* (11-20) ordered InP0.5Sb0.5 surface (No. 166), 8.0-Å-thick slab: DFT-PBE work function 4.09 eV
* (111) fluorite-type NiSi2 surface, 6.3-Å-thick slab: DFT-PBEsol work function 4.63 eV [observed: NiSi2 (Fm-3m): work function 5.03 eV]
* (10-10) hexagonal Pd2Ge surface (No. 189), 5.8-Å-thick slab: DFT-PBE work function 4.46 eV
* (001) Ta3Ge4Si2 surface (No. 5), 13.4-Å-thick slab: DFT-PBEsol work function 4.37 eV
* (100) Co3Pd surface (No. 44), 5.1-Å-thick slab: DFT-PBE work function 4.20 eV
* (110) CsCl-type RhAl surface, 8.5-Å-thick slab: DFT-PBE work function 4.81 eV
* (001) bcc In surface, 9.5-Å-thick slab: DFT-PBE work function 3.82 eV [observed: In (I4/mmm): work function 4.2 eV (clean surface in vacuum)]
* NiAl (P6/mmm), (10-11) surface, 7.6 Å film: DFT-PBE work function 4.11 eV [observed: NiAl (CsCl structure (B2), Pm-3m): work function 4.81 eV ((110) face, photoemission low-energy cutoff)]